When TiMo₆ (C2/m) is calculated with PBEsol, the separation of the closest pair of atoms is 2.676 angstrom.
When a sheet of Mo₂S₃Te is calculated with WC, the electron affinity is 4.01 eV.
When Mo is calculated with r2SCAN, the mean density of states in a window of roughly ±0.4 eV centred on EF is 0.594 states/eV per atom, the Hill-averaged shear modulus GH is 123.2 GPa, the modulus of elasticity (Hill average) is 321.0 GPa, the C11 is 487.3 GPa, the C12 is 164.1 GPa and the C44 is 102.6 GPa. In experiments on it, the shear modulus is 126 GPa (bcc), the Young's modulus is 330 GPa (annealed), the C11 is 460 GPa (bcc), the C12 is 176 GPa (bcc, single crystal, 298 K) and the C44 is 107 GPa (bcc (A2)).
We ran PBEsol on alpha-quartz GeO₂ (P3₁21) and found that its V/N is 13.6 Å³/atom. When it is measured, the volume is 13.54 Å³/atom (298 K, diffraction).